According to r2SCAN+U, Al1 F5 Fe1 (Immm) has a lowest zone-center optical phonon frequency of 26 1/cm.
At the r2SCAN+rVV10 level, O2 Rb1 Sc1 (P6₃/mmc) shows a bulk modulus B0 of 110 GPa.
According to HSE06, Bi1 In1 Te1 (Pnma) has a calculated smallest direct band-gap energy Eg,dir of 0.89 eV.
At the r²SCAN level, Al12 Ca1 La6 Na1 O20 Si12 Th8 (R-3m) shows an energy above the convex hull of competing phases of 64 meV/atom, a cohesive energy per atom of 6.08 eV/atom and a density of states at the Fermi energy of 0.06 per eV per atom.
At the PBEsol level, Ag2 Ca1 Sc1 (P4/mmm) shows a shear modulus μ of 25 GPa and a Young's modulus E of 66 GPa.
In the lab, Ag2MoO4 (Fd-3m) shows an optical gap of 3.38 eV (the highest of five samples, the lowest being 3.30 eV, at an unstated temperature, by diffuse reflectance, on a powder). At the HSE06 level, Ag2MoO4 (Fd-3m) shows a calculated bandgap of 3.65 eV.
According to r2SCAN+rVV10, As1 Ba1 K1 (F-43m) has a magnetization M of 0.00 μ_B/atom.
According to r²SCAN, Al1 Ge1 Y1 (Cmcm) has a shear modulus μ of 62 GPa and a Young's modulus E of 150 GPa.
At the r2SCAN+rVV10 level, N1 Sn1 Th1 (P4/nmm) shows a bulk modulus B0 of 81 GPa.
According to r²SCAN, Hf1 N1 O13 Sc3 Si4 (C2/m) has a calculated bandgap of 3.24 eV.
According to r²SCAN, N1 O5 Zr4 (P-42m) has a shear modulus μ of 125 GPa and a Young's modulus E of 321 GPa.
At the r²SCAN level, Ca1 Ga8 Sr2 (Immm) (wavelength: 633, thickness: 10) shows a minimum principal-axis plasma energy ħω_p,min of 1.79 eV, a second-highest principal plasma energy divided by the highest of 0.95, a spectral reflectance at 633 nm of 57 %, a quasi-static Q_LSPR (−ε1/ε2) at 633 nm of 0.00, a CIE 1976 lightness (L*) of 79 and a red–green coordinate a* of 1.
According to r²SCAN, Sc1 Se2 Tb1 (R-3m) has a bulk modulus B0 of 87 GPa.
At the r²SCAN level, AlSi2C2N (R3m) shows an average volume per atom of 10.4 A^3/atom.
Experimentally, B1 Ir3 Sc1 (Pm-3m) has a volume of 12.79 Å³/atom (diffraction). According to r²SCAN, B1 Ir3 Sc1 (P6₃/mmc) has an average volume per atom of 14.4 A^3/atom.
According to HSE06, O2 W1 (P6₃/mmc) has a calculated smallest direct band-gap energy Eg,dir of 2.35 eV and a calculated band gap with SOC of 1.66 eV.
At the Boltzmann equation in r2SCAN+rVV10 level, Ba11 Cd1 O24 Te4 (I4₁/a) (temperature: 300) shows an average κL at 300 K (BTE, r2SCAN) of 1.24 W/m·K, a r2SCAN BTE phonon thermal conductivity κph in the direction of poorest heat conduction at 300 K of 1.06 W/m·K, a lattice thermal conductivity anisotropy ratio κ_max/κ_min at 300 K (BTE, r2SCAN) of 1.26, a mean fractional phonon linewidth ⟨Γ/ω⟩ at T = 300 K from vdW-corrected r²SCAN of 2.7 % and a proportion of κ_lat due to interband phonon tunnelling at 300 K (r2SCAN with vdW interactions) of 34 %.
According to r²SCAN, Ge2 Lu2 O7 (C2/m) has a bulk modulus B0 of 142 GPa.
According to r2SCAN+rVV10, Ba1 Sn2 Te3 (P-3m1) has a bulk modulus B0 of 41 GPa.
At the r²SCAN level, Pd2Si (I4/mmm) shows a magnetization M of 0.00 μ_B/atom.
At the r²SCAN level, Al10 Ga4 Zn1 Zr1 (P4/mmm) shows a 300 K resistivity of 8-nm-wide square nanowires calculated with the r²SCAN functional of 17.6 micro-ohm cm.
According to r2SCAN+rVV10, Nd1 Te2 Tl1 (R-3m) has a shear modulus μ of 20 GPa and a Young's modulus E of 51 GPa.
At the r²SCAN level, Ca3 Er1 O4 (Pm-3m) shows a ρ_calc of 5.43 g/cm3, an energy above the convex hull of competing phases of 99 meV/atom and a density of states at the Fermi energy of 0.18 per eV per atom.
According to r²SCAN, ordered Mg₀.₂₅Zn₀.₇₅O (P3m1) has a shear modulus μ of 44 GPa and a Young's modulus E of 120 GPa.